Calculated properties

Sn₃Se₄ (R-3m), nanosheet, 2 layers | vdW-DF-cx | E_vac − EF: 5.14 eV
BaNbAs (P4/nmm) | r²SCAN | density of electronic states g(E) within roughly 0.4 eV on either side of the Fermi level: 0.413 states/eV per atom
NaLuPd₆O₈ (Pm-3) | r²SCAN | calculated occupied-unoccupied gap: 0.000 eV
Mg₂CdZn₃O₆ (Pm), point defect V_{Zn}× (site 3 of 3), 24-atom cell, from the pure elements | r2SCAN+D3(BJ)-ATM | formation energy E_f: 6.47 eV
BaCaAu2 (Fm-3m) | LDA | minimum optical phonon frequency ω_min at the Γ point (imaginary modes negative): 59.63 1/cm
In₂TeSe (P-3m1), nanosheet, 1 layer | HSE06+D3(BJ) (remark: doubtful) | E_vac − E_CBM: 3.92 eV
Hf₃N₄ (C2/m) | PBEsol | volume per atom: 12.9 Å3/atom; vs experiment: Hf3N4 (I-43d): volume 10.75 Å³/atom (diffraction)
Sr₂TaNbO₆ (Fm-3m) | SevenNet-l3i5 (machine-learned potential) | compression modulus: 170 GPa